Computed values

Q: What does HSE06 give for YRh₂Sn (space group I4/mmm, #139) (sheared by +1.5% between the [110] and [001] axes) (remark: without LO-TO splitting)?
A: The highest-frequency Γ mode without LO–TO splitting is 214 1/cm.

Q: What does EAM (force field) give for CoAl5 (space group Pmmm) (remark: without LO-TO splitting)?
A: The highest-frequency Γ mode without LO–TO splitting is 298 1/cm.

Task: estimate the r2SCAN result for HfTiSi (space group P4/nmm, #129) (+1.6% [110] uniaxial strain).
Answer: calculated bandgap energy 0.0 eV

Q: What does HISS give for MgZrIrNi (space group F4̄3m, #216)?
A: The lowest zone-centre optic mode frequency (negative when imaginary) is 141.1 1/cm.

Task: estimate the DD-r2SCANH result for Mg2AgInSe4 (space group I-42m).
Answer: calculated Eg^dir 2.702 eV

Task: estimate the r2SCAN result for beta1-Cu₃Al.
Answer: V/N 12 Å³/atom

Task: estimate the r2SCAN result for FeCo₂In₂Ga₂ (space group Fmmm, #69) (remark: doubtful: the reference from which the result counts may be unsound).
Answer: mixing energy relative to FeCo₂In₄ and FeCo₂Ga₄ in the I4/mmm structure 41.92 meV atom⁻¹

Task: estimate the PET-OMat-S (machine-learned potential) result for Na₂LiMoF₆ (space group Fm3̄m, #225).
Answer: V/N 13 Å³/atom

Q: What does HSE06 give for InNbO₄ (space group Pnc2, #30) (-2.4% biaxial strain parallel to (001))?
A: The calculated Eg^dir is 5.117 eV.

Task: estimate the OFR2 result for Zr₈LiPdAg₂ (space group I4/mmm, #139) (sheared by +1.5% between the [100] and [001] axes).
Answer: calculated bandgap energy 0.0 eV

Q: What does SCAN+rVV10 give for Zr3N2 (space group R-3m) (at 3 GPa) (remark: doubtful: the average over energy may be far from the value at the Fermi level itself, and can even change the other way)?
A: The near-Fermi-level density of states (DOS, window half-width ≈ 0.2 eV) is 0.437 states/eV per atom.

Q: What does HSE06 give for LaYO₃ (space group P6̄m2, #187)?
A: The V/N is 20 Å³/atom.

Q: What does QSGW give for zinc-blende BeS (space group F-43m)?
A: The calculated Eg^dir is 7.858 eV.

Task: estimate the WC result for KCaBr₃ (space group Cmcm, #63) (-2.25% biaxial strain parallel to (001)).
Answer: strain energy 3.670 meV atom⁻¹ and mean in-plane stress σ∥ (positive = tensile) -0.868 GPa

Q: What does PBEsol give for Ir₂InGa (space group P4/mmm, #123) (remark: without LO-TO splitting)?
A: The highest-frequency Γ mode without LO–TO splitting is 229 1/cm.

Q: What does PET-OMat-S (machine-learned potential) give for Mg₂GaSi (space group Amm2, #38)?
A: The formation energy from the elements is -0.1 eV atom⁻¹.

Task: estimate the RS-DDH+SOC result for MgGeN₂ (space group R3̄m, #166).
Answer: calculated bandgap energy 1.5 eV
As measured, MgGeN2 (Pna21) has a band gap of 4.28 eV (film, optical transmittance).

Q: What does PBEsol give for In₂Se (space group P3̄m1, #164)?
A: The K0 is 37 GPa.

Task: estimate the TM result for FePt (space group P4/nmm, #129).
Answer: formation energy from the elements -0.1 eV atom⁻¹
Experiment gives FePt (P4/mmm) a formation enthalpy of -46 kJ/mol (high-temperature direct synthesis calorimetry).

Q: What does PBEsol give for Pd₃Si₂ (space group R3̄m, #166) (-1.2% biaxial strain parallel to (0001))?
A: The V/N is 14 Å³/atom.

Task: estimate the PBEsol result for ScRhZn4 (space group F-43m) (-1.2% uniaxial strain along [001]) (remark: doubtful).
Answer: relative permittivity εr (electronic contribution, averaged over directions) 28.79 and mean long-wavelength refractive index 5.365

Task: estimate the HSE06+D3(BJ) result for GeSiC2 (space group P-6m2).
Answer: calculated Eg^dir 2.431 eV

Q: What does CHGNet 0.3.0 (machine-learned potential) give for InGa4Sb5 (space group R3m) (+2.4% biaxial strain in the (0001) plane, other dimensions held) (remark: without LO-TO splitting)?
A: The highest-frequency Γ mode without LO–TO splitting is 157 1/cm.

Task: estimate the r2SCAN+D3(BJ) result for moncheite (PtTe₂).
Answer: near-Fermi-level density of states (DOS, window half-width ≈ 0.4 eV) 0.372 states/eV per atom and highest Gamma-point phonon wavenumber of the calculated cell 170.9 1/cm

Task: estimate the r2SCAN result for Ti6InBi (space group Pm-3) (remark: without LO-TO splitting).
Answer: highest-frequency Γ mode without LO–TO splitting 317 1/cm

Q: What does HSE06 give for ZnAl₂B₆ (space group P6/mmm, #191)?
A: The lowest zone-centre optic mode frequency (negative when imaginary) is 169.2 1/cm.

Q: What does r2SCAN give for CsCaBN₂ (space group I4̄m2, #119)?
A: The calculated Eg^dir is 0.782 eV.

Task: estimate the optPBE-vdW result for PtNiGe₂Si₂ (space group R3̄m, #166) (+2.4% [0001] uniaxial strain).
Answer: near-Fermi-level density of states (DOS, window half-width ≈ 0.2 eV) 0.350 states/eV per atom

Q: What does rev-vdW-DF2 give for KNa₂Ag₃SbP (space group R3m, #160)?
A: The harmonic average of the effective mass of holes over crystal directions is 0.259 m_0.

Task: estimate the HSE06 result for Na₂CaZnF₆ (space group Fm3̄m, #225).
Answer: lowest zone-centre optic mode frequency (negative when imaginary) -135.8 1/cm

Task: estimate the EAM (force field) result for Ag₈CuNi (space group Cmmm, #65) (+1.5% biaxial strain parallel to (001)).
Answer: strain energy 1.938 meV atom⁻¹ and mean in-plane stress σ∥ (positive = tensile) 1.220 GPa

Q: What does r2SCAN give for WRu₂Ni (space group P4/mmm, #123)?
A: The near-Fermi-level density of states (DOS, window half-width ≈ 0.2 eV) is 0.522 states/eV per atom and the avg. Fermi velocity vF is 5.026 10⁵ m/s.